Simulation summary

bismuth sulfide bromide (BiSBr), nanosheet, in-plane strain: +1.5%, biaxial by PET-OMat-S (machine-learned potential) (remark: without LO-TO splitting) => highest-frequency Γ mode without LO–TO splitting 233 cm⁻¹
AgTl4 (Im-3m), at p = 2 GPa by r²SCAN => compression modulus 42 GPa
Sc6InN7 (R-3m) by GGA-PBE (remark: doubtful: the gap is so narrow that the bands may be inverted) => directional harmonic mean hole mass ⟨1/mh*⟩⁻¹ 0.389 m₀
δ-WN (P-6m2), +0.75% uniaxial strain along [11-20] by MACE-MPA-0 (machine-learned potential) => V/N 9.9 Å^3/atom; vs measured: unstrained WN (P-6m2): volume = 10.23 Å³/atom (diffraction)
NbW3Se8 (Imm2), ε_biax = +2% in the (010) plane by PBE+D3(BJ) => longest Se bond length in the first coordination shell 2.600 Å, perpendicular strain ε⊥ along the (010) normal -0.710 %
Sn2PbSi (P3m1) by PET-OMAD-S (machine-learned potential) => lowest ω_opt(Γ) (< 0 if imaginary) 21.59 cm⁻¹
MgSnO2 (Pmm2), Pmm2 site ordering, fraction of unlike pairs = 75% by DFT-LDA => ΔE relative to the Imma configuration 14.33 meV/atom
cobalt aluminide (CoAl) (P-6m2) by GGA-PBE => ΔHf -0.34 eV atom⁻¹; vs measured: CoAl (CsCl type, Pm-3m): formation enthalpy = -26.4 kcal/mol
WMoTe4 (C2/m), -1.6% strain applied along the [001] axis by rev-vdW-DF2 => energy relative to the unstrained structure 2.609 meV/atom, σ_uniaxial (tensile > 0) -2.035 GPa
Al2PSb (R3m), at p = 2 GPa by GGA-PBEsol => V/N 23.9 Å^3/atom
HfSiC2 (P63mc), at p = 10 GPa by GGA-PBEsol (remark: without LO-TO splitting) => highest-frequency Γ mode without LO–TO splitting 885 cm⁻¹
Hf2ZrCr2N5 (R3m), +1% biaxial strain in the (0001) plane by GGA-PBEsol => near-Fermi-level density of states (DOS, window half-width ≈ 0.2 eV) 0.315 states/eV per atom, spin polarization near EF -10.38 %, largest atomic spin magnetic moment 2.385 Bohr magnetons, energy relative to the unstrained structure 3.118 meV/atom, average of the two in-plane principal stresses (tension taken as positive) 4.970 GPa